First-principles data

In experiments on BiBaO3 (orthorhombic), the density is 7.88 g/cm³. At the r2SCAN level, monoclinic BiBaO3 [C2/m] shows a density of 7.90 g/cm^3 and a cohesive energy (E_coh) of 4.56 eV/atom.

At the r2SCAN level, Pb3Sb [Cmcm] shows a V/N of 31 Å3/atom.

At the PBE level, NbLaN2S [P4mm] shows a V/N of 18 Å3/atom.

At the r2SCAN level, tetragonal TaO5P shows a strongest IR peak position (770–1250 cm⁻¹) of 1024 cm^-1, an intensity of the strongest IR band in the 770–1250 cm⁻¹ region relative to the total IR intensity at all frequencies of 51 %, an IR intensity of the strongest mode between 770 and 1250 cm⁻¹ of 5143 km/mol per formula unit and a total IR intensity per unit volume between 770 and 1250 cm⁻¹ of 68.09 km/mol per Å³.

According to r2SCAN with spin-orbit coupling, Ta2BiCsO7 [Pmc2_1] has a valley splitting Δ_v of the valence band edge at the r²SCAN level of 19 meV.

At the r2SCAN+rVV10 level, PdBr4Cl2 [Immm] shows a net spin moment of 0.0 μB/atom.

According to r2SCAN, WBeSr2N4 [I-4] has a calculated min. direct gap of 2.95 eV.

At the r2SCAN level, Nb3Te [Pm-3n] shows an electrical resistivity at 300 K of 34 micro-ohm cm.

As measured, SnFe3 (P63/mmc) has a net moment of 1.7 μB/atom (at 2 K, by SQUID magnetometry, on a single crystal). According to r2SCAN, SnFe3 [Pm-3m] has a net spin moment of 2.0 μB/atom.

At the Boltzmann equation in PET-MAD, on a structure that the potential relaxed and DFT didn't level, ZrBaN2 [P4/nmm] (temperature: 300) shows a MLIP-BTE fraction of phonon thermal conductivity arising from intermode tunneling at 300 K of 3 %, a four-phonon scattering fraction for heat-carrying phonons at 300 K (BTE, MLIP) of 15 % and a mean free path above which phonons carry half of the heat at 300 K (Boltzmann transport, machine-learned potential) of 11.9 nm.

At the r2SCAN+D4 level, AuCu3I4 [P-43m] shows an electron effective mass of 0.17 m₀.

According to r2SCAN, Ag3Ta3O12B2 [P-62m] has a V/N of 13 Å3/atom.